Calculated properties

hexagonal Ga2Zn2Mn2O7 (P63/mmc) was studied in PBE+U, where its max. atomic spin moment m_s equals 4.570 Bohr magnetons.
Within r2SCAN+D3(BJ), tetragonal ZnSn2CuO4 (P4/nmm) (remark: doubtful) is found to have a max. atomic spin moment m_s of 0.220 Bohr magnetons.
NaCoGe2O6 (C222) was studied in r2SCAN, where its max. atomic spin moment m_s equals 2.990 Bohr magnetons.
orthorhombic Ga2InV3 (Pbcm) was studied in PBE, where its max. atomic spin moment m_s equals 1.110 Bohr magnetons.
In experiments on unstrained LiCuVO4 (orthorhombically distorted inverse spinel, Imma), the ordered moment is 0.31 μB (single crystal, for Cu, elastic neutron diffraction). Within PBEsol, distorted inverse spinel lithium copper vanadate (-1.5% (010) biaxial strain) is found to have a max. atomic spin moment m_s of 0.597 Bohr magnetons and an energy relative to the unstrained structure of 3.144 meV atom⁻¹.
hexagonal NiMn3SiO7 (P63) was studied in PBE+U, where its max. atomic spin moment m_s equals 4.300 Bohr magnetons.
rhombohedral Ti2NiMnO6 (R3) (strained +3.38% in shear between [11-20] and [0001]) was studied in mBJ, where its max. atomic spin moment m_s equals 4.498 Bohr magnetons.
Within LDA, rhombohedral CrAgSeTe (R3m) (+3% (0001) biaxial strain, out-of-plane dimension fixed) is found to have a max. atomic spin moment m_s of 2.869 Bohr magnetons and an average in-plane stress (σ_xx + σ_yy)/2 (tensile > 0) of 3.681 GPa.